First-principles data

## cubic NbMnSr<sub>2</sub>O<sub>6</sub> (space group Fm-3m), initial space group I4/mmm
SOGGA results
remark: doubtful
average volume per atom: 11.6 Å^3/atom

## Cr2TaNb2N5 (space group P1)
PBEsol results
average volume per atom: 9.7 Å^3/atom

## rhombohedral Tl<sub>3</sub>AsSe<sub>3</sub> (space group R3m), uniaxial strain ε = +1.5% along [1-100]
PBEsol results
average volume per atom: 27.9 Å^3/atom
experimental value: unstrained Tl3AsSe3 (R3m): volume = 28.50 Å³/atom (diffraction)

## rhombohedral Ni<sub>9</sub>Ca<sub>2</sub>Sr (space group R-3m)
PBEsol results
average volume per atom: 14.2 Å^3/atom